Compound	Space group	Theory	Remark	Volume [Å³/atom]	experimental value
Ni2Pt	Immm	DFT (PBEsol)	-	12.1	-
RuPdSi	P-62m	DFT (PBEsol)	-	13.8	-
ordered W0.5Mo0.5Se2	P-6m2	GFN1-xTB (tight binding)	-	19.4	-
diamond-cubic germanium	Fd-3m	PET-OMat-S (machine-learned potential)	-	24.0	volume = 22.63 Å³/atom (298 K, diffraction)
fcc cobalt	-	DFT (PBE)	-	10.9	volume = 11.17 Å³/atom (diffraction)
HfGeZrTiO8	I-4	SevenNet-0+D3(BJ) (machine-learned potential)	-	10.6	-
ZnGePAs	R3m	PET-MAD-S 1.6 (machine-learned potential)	-	21.5	-
Fe3Co3Pd2PtNi3	Pm	DFT (PBEsol)	-	11.8	-
ordered IrAl0.25Ga0.75	Im-3m	PET-OMAD-S (machine-learned potential)	-	13.7	-
SnNiCoSi	P4mm	DFT (LDA)	-	13.3	-
Ni3Mo	Pmmn	EAM (force field)	doubtful: it relaxed to a cell whose proportions differ from the given one's by over 8%	12.0	volume = 11.90 Å³/atom (diffraction)
CuFe3Y6	P-3	DFT (PBEsol)	-	21.5	-
ScLuSiGeO7	P1	MACE-MPA-0 (machine-learned potential)	-	12.7	-
zinc blende tin carbide	F-43m	PET-OMAD-S (machine-learned potential)	-	15.9	-
Ir6YLuB2C2	P-6m2	RPBE	-	13.5	-
Al6WTi	C2/m	EAM (force field)	doubtful: it relaxed to a cell whose proportions differ from the given one's by over 8%	16.8	-
Cd2ZnCuGe2O8	Pm	DFT (PBEsol)	-	10.9	-
zinc blende Si0.5Ge0.5	-	PW91	-	21.9	-
SnGe	F-43m	DFT (r2SCAN)	-	28.8	-
ordered Ta1.5Nb0.5O5	Pm	DFT (PBE)	-	17.9	-
Pt3Cs2Se4	Fmmm	DFT (PBEsol)	-	28.5	-
Sn3Ag5PdCo3	P3m1	DFT (PBEsol)	-	16.1	-
ordered Sn0.5Ge0.5Se	Pmn21	DFT (LDA)	-	23.3	-
Cu3In2YO6	C2/m	DFT (PBEsol)	-	14.2	-